Calculated properties

* Al2InAs3 in P3m1, (11-20) facet, 6.2 Å thick film: HSE06@PBE E_vac − E_VBM 5.6 eV
* wurtzite BN, (11-20) facet, 12.7 Å thick film: revPBE E_vac − E_VBM 6.6 eV
* Ta3N5 in Cmcm, (001) facet, 15.4 Å thick film: BLYP E_vac − E_VBM 4.5 eV [measured: Ta3N5 (orthorhombic, Cmcm): ionisation energy 6.2 eV (nanostructure, UPS)]
* Ge4NF4Cl in Cm, two-dimensional crystal, 1L nanosheet: LDA (remark: doubtful) E_vac − E_VBM 5.3 eV
* GeCr2SiSe6, two-dimensional crystal: LDA (remark: doubtful) E_vac − E_VBM 5.8 eV
* BiSb3Se3Te3 in Pm, two-dimensional crystal, thickness of 3 layers: r²SCAN+D3(BJ) (remark: doubtful) E_vac − E_VBM 4.4 eV
* ZrSSe, two-dimensional crystal: HSE06 E_vac − E_VBM 6.4 eV
* beta-Si3N4 in P63/m, (0001) surface, 5.8 Å film: PBE E_vac − E_VBM 6.1 eV